* cubic In4SbP3 (P-43m, #215), ε_biax = +3% in the (001) plane: PET-OMAD-S (machine-learned potential) cell volume per atom 28.1 Å^3/atom
* rhombohedral AuAg3In (R3m, #160), ε_biax = +1.5% in the (0001) plane: GGA-PBEsol cell volume per atom 18.2 Å^3/atom
* monoclinic Ba3Fe2Si4O14 (C2, #5): PBE+U cell volume per atom 13.9 Å^3/atom
* monoclinic Ni8GeSi3 (Pm, #6), -3.6% uniaxial deformation along [001]: GGA-PBEsol cell volume per atom 10.7 Å^3/atom
* monoclinic indium digermanate, ε_biax = +1.2% in the (010) plane: PET-MAD-S 1.6 (machine-learned potential) cell volume per atom 13.1 Å^3/atom [expt.: unstrained In2Ge2O7 (C2/m): volume = 12.73 Å³/atom (300 K, diffraction)]
* trigonal AlGaN2 (P3m1, #156): GGA-PBE cell volume per atom 11.2 Å^3/atom
* zincblende gallium bismide: PBE+D3(BJ) cell volume per atom 32.6 Å^3/atom
* Al8P7As (Pmm2), -1% uniaxial strain along [010]: MACE-MPA-0 (machine-learned potential) cell volume per atom 20.9 Å^3/atom
* orthorhombic Ge3SiO8 (Cmmm, #65): GGA-PBE cell volume per atom 9.3 Å^3/atom
* scheelite calcium wolframate, ε_biax = -2% in the (001) plane: MACE-MPA-0 (machine-learned potential) cell volume per atom 13.4 Å^3/atom [expt.: unstrained CaWO4 (I41/a): volume = 13.02 Å³/atom (298 K, diffraction)]
* trigonal NbSiCSn (P3m1, #156): GGA-PBEsol cell volume per atom 18.5 Å^3/atom
* SrCaRu2O6 (I-42m), -0.8% biaxial strain in the (001) plane: GGA-PBEsol cell volume per atom 11.4 Å^3/atom